Computed values

| Formula | Symmetry | Case | observed | Method | Result |
|---|---|---|---|---|---|
| trigonal YAlN2 | P3m1 | - | - | DFT (PBE) | mh* (harmonic average over directions) 1.995 mₑ |
| AgCu2Ga | F-43m | - | - | DFT (PBEsol) | lowest Γ-point phonon frequency excluding acoustic modes (imaginary reported as negative) 130.1 cm-1 |
| hexagonal AgAu4In | P-6m2 | - | - | BLYP | density of states N(E) averaged over approximately EF ± 0.2 eV 0.324 states/eV per atom |
| cubic HAlO2 | Pa-3 | +1.6% axial strain in the [001] direction | unstrained HAlO2 (diaspore, Pnma): density 3.377 g/cm³ (298 K, X-ray cell volume) | DFT (r2SCAN) | density 3.669 g/cm^3; avg. NN distance rNN 1.372 angstrom; shortest O nearest-neighbour distance 1.182 angstrom; first-shell O bond distance (max.) 1.182 angstrom; average Poisson strain -0.300 % |
| 1T-hafnium disulphide | - | [1-100], [0001] shear strain component = +1.5% | - | GW (G0W0 from PBE) | calculated direct gap Eg,dir 2.797 eV |
| NaTiV2O6 | Cm | - | - | rev-vdW-DF2 | highest spin moment of any atom 1.429 μ_B |
| Mo2Se3Te | Imm2 | -1.5% biaxial strain in the (010) plane | - | MACE-MPA-0+D3(BJ) (machine-learned potential) | E_strain 5.498 meV/atom; direction-averaged in-plane stress σip (positive for tension) -2.836 GPa |
| trigonal tin(IV) nitride (Sn3N4) | P31c | - | - | DFT (PBEsol) | volume 17 Å^3/atom |
| orthorhombic lead metastannate (PbSnO3) | Amm2 | - | PbSnO3 (Fd-3m): band gap 2.8 eV (powder, UV-vis diffuse reflectance) | DFT (PBEsol) | calculated direct gap Eg,dir 1.747 eV |
| cubic Ba2TiSnO6 | Fm-3m | (001)-plane biaxial strain: +1.6%, cell clamped out of plane | - | PBE0 | calculated band gap 5.0 eV |
| monoclinic Sc2GaN3 | C2/m | - | - | DFT (PBE) | density 5.072 g/cm^3; avg. NN distance rNN 2.208 angstrom; lattice parameter a 5.469 angstrom; unit-cell edge length b 9.459 angstrom; lattice parameter c 5.425 angstrom; interaxial angle β in the conventional cell 109.8 ° |
| rhombohedral LaYGa2O6 | R32 | uniaxially strained by +2% along [0001], zero transverse strain | - | DFT (PBE) | calculated band gap 3.7 eV |
| monoclinic Zn2As3I | C2/c | - | - | DFT (PBE) | mean bond length between the Zn site and its 2 nearest neighbours 2.525 angstrom |
| Al3Sn | Pm-3n | - | - | MACE-MPA-0 (machine-learned potential) | heat of formation 0.2 eV atom⁻¹ |
| trigonal Al2PAs | P3m1 | - | - | PBEsol0 | calculated band gap 2.6 eV |
| tetragonal InPd6Au | P4/mmm | - | - | SevenNet-0 (machine-learned potential) | elastic tensor component C44 48.36 GPa |